Simulation summary

Formula & Space group & Case & Method & Remark & Result & experiment \\
\hline
Al$_2$PtIr & Cmme & - & DFT (PBEsol) & - & polycrystalline shear wave velocity 2.554 km/s; θ$_D$^el 352.2 K & - \\
Zr6WPt & I4/mmm & -2.4% uniaxial strain along [110], other dimensions held & r2SCAN+SOC & - & density of states N(E) averaged over approximately E$_F$ ± 0.2 eV 0.987 states/eV per atom; E$_{strain}$ 7.840 meV/atom; axial stress under uniaxial loading (tensile positive) -5.211 GPa & - \\
trisilver arsenide & Pm-3m & - & DFT (r2SCAN) & - & mean atomic volume 30.3 Å³ per atom & - \\
MoCu3 & Pmm2 & - & r2SCAN+rVV10 & - & mean atomic volume 12.6 Å³ per atom & - \\
Sc$_2$GeSb$_2$Te$_7$ & P-3m1 & - & DFT (LDA) & doubtful: it includes the strain energy of another functional's geometry & E$_f$ -0.52 eV/atom & - \\
MnCu$_2$I$_4$ & I-42m & lattice fixed to that of Cu$_2$CoI$_4$ & DFT (LDA) & - & net magnetization 0.00 μB/atom & - \\
Ag$_2$CaGe$_2$ & Fmmm & - & GAM & - & mean atomic volume 22.3 Å³ per atom & Ag2CaGe2 (I4/mmm): volume 20.49 Å³/atom (diffraction) \\
SnZnCu$_2$SeTe$_3$ & Cm & +1% (001) biaxial strain & PET-OMat-S (machine-learned potential) & - & E$_{strain}$ 1.058 meV/atom; mean in-plane stress (negative in compression) 0.572 GPa & - \\
Al$_2$PBi & I-42d & - & DFT (PBEsol) & - & E$_f$ -0.19 eV/atom & - \\
Cu$_2$TeS & Cmc2$_1$ & - & AM05 & - & E$_f$ 0.08 eV/atom & - \\
Co$_4$NbTa$_3$Ge$_4$ & P-43m & - & OFR2 & - & E$_f$ -0.55 eV/atom & - \\
Ga$_3$AlPd$_4$ & Im-3m & - & DFT (PBEsol) & doubtful & enthalpy of mixing ΔH$_{mix}$ from the Pm-3m end members PdAl and PdGa 7.746 meV/atom & - \\
PbCdTeO$_6$ & P312 & - & DD-RSH-CAM & - & calculated lowest direct bandgap 3.860 eV & - \\
LiVF6 & C2/m & -1.2% uniaxial strain along [001] & hybrid DFT (HSE06) & - & calculated band gap 4.94 eV & - \\
SrAl2Si2O8 & P-3 & on the lattice of BaAl2Si2O8 & DD-r2SCANH & - & calculated lowest direct bandgap 8.887 eV & - \\
Bi$_4$MgO$_8$ & P-1 & -1% (001) biaxial strain & hybrid DFT (HSE06) & - & longest O–neighbour distance in the first coordination sphere 2.375 Å; strain perpendicular to the (001) plane 0.676 % & - \\